crystal & symmetry & system & functional & remark & calculated VBM–CBM gap [eV] & lab value \\
\hline
Ni$_{3}$Ag$_{3}$GaBi & #25 & at 2.5 GPa & GGA-PBEsol & - & 0.00 & - \\
LiMgN & #62 & - & PBE0@PBE & - & 4.13 & LiMgN (alloy, Fm-3m): band gap = 3.3 eV \\
Rb$_{4}$SnS$_{4}$ & #215 & at the lattice parameters of Cs$_{4}$SnS$_{4}$ & PBEsol0 & - & 3.43 & - \\
Cd$_{2}$SeTe & #166 & - & vdW-DF & - & 0.00 & - \\
In$_{2}$BN$_{3}$ & #36 & - & HSE06@PBE & - & 2.02 & - \\
paraelectric LiNbO$_{3}$ & #167 & at 12 GPa & GGA-PBE & - & 2.75 & LiNbO3 (R3c) at ambient pressure: band gap = 3.76 eV (powder, diffuse reflectance) \\
h-BN & - & -3% (0001) biaxial strain & HSE06@PBE & - & 5.07 & unstrained BN (hexagonal, P63/mmc): band gap = 5.9 eV (direct) \\
HgSnS$_{2}$ & #160 & - & HSE06@PBE & - & 1.09 & - \\
HfSnSe2Te2 & - & sheet & HSE & - & 0.00 & - \\
BaSrZr2O6 & P4/mmm & +1.6% uniaxial strain along [100] & GGA-PBE & - & 3.23 & - \\
Pb2AsI & Amm2 & at 2 GPa & HSE06@PBE & - & 0.44 & - \\
LaLuO3 & P3m1 & - & HSE & - & 5.69 & LaLuO3 (Pnma): optical gap = 5.6 eV (at an unstated temperature, on a single crystal) \\
AlBN$_{2}$ & #160 & - & r²SCAN & - & 3.72 & - \\
Co$_{2}$ZnO$_{3}$ & #12 & spin-paired calculation & GGA-PBEsol & - & 0.00 & - \\
In$_{2}$Ga$_{2}$P$_{3}$Sb & #38 & Pm configuration & GGA-PBE & - & 0.00 & - \\
FeBr2 & P42/mnm & - & LDA & not the ground state & 0.00 & - \\
ScB$_{4}$P$_{5}$ & #160 & - & LDA & - & 0.00 & - \\
γ-CuI & - & - & HSE06+D3(BJ) & - & 2.56 & band gap = 2.95 eV \\
epsilon-InSe & - & ε$_{biax}$ = +2% in the (0001) plane, all other strains zero & B3PW91 & - & 1.03 & unstrained InSe (P-6m2): band gap = 1.31 eV (4 K, near-band-edge photoluminescence peak) \\
cubic Sr$_{2}$ZnMoO$_{6}$ & - & at 4.5 GPa & vdW-DF-cx & - & 2.10 & Sr2ZnMoO6 (I4/m) at ambient pressure: band gap = 2.7 eV (powder, diffuse reflectance) \\
InGa$_{3}$Se$_{4}$ & #156 & uniaxially strained by -0.75% along [11$\bar{2}$0] & PBE0@PBE & - & 1.98 & - \\
SnCO$_{4}$ & #9 & - & HSE06@PBE & - & 4.12 & - \\
cubic SrTiO3 & Pm-3m & -3% uniaxial strain along [001] & HSE & - & 3.26 & unstrained SrTiO3 (Pm-3m): band gap = 3.2 eV (298 K) \\
Sn$_{2}$SSe & #26 & - & GGA-PBE & doubtful & 0.68 & - \\